DFT results

formula	symmetry	system	method	theoretical energy band gap [eV]	experiment
CaIn₂O₄	Fd3̄m	start: r²SCAN	GW (G0W0 from r2SCAN)	4.10	CaIn2O4 (orthorhombic, Pnma): band gap = 3.88 eV (powder, diffuse reflectance)
ScAl₃N₄	Amm2	-	HSE06	4.13	-
SrZn₂O₃	Cmc2₁	-	HSEsol	3.29	-
PbW2O8	P2/c	-	an optimally tuned hybrid with spin-orbit coupling	3.38	-
TaVO₅	P4/n	-	r2SCAN	2.30	-
GaAlSb₂	R3m	-	HSE06	1.05	-
Zn₂V₂O₇	Fd3̄m	-	HSE06	2.48	-
Cs₁₆Ag₈Sc₇AlBr₄₈	Fm3̄m	-	HSEsol	3.75	-
TiSnO₄	Cmmm	-	r2SCAN	2.21	-
LuBiO₄	P4/nbm	-	DD-r2SCANH with spin-orbit coupling	2.69	-
MgZnTeSe	R3m	-	HSE06	2.53	-
Tl₂Ca₃Cl₈	R3̄m	-	HSE06	5.69	-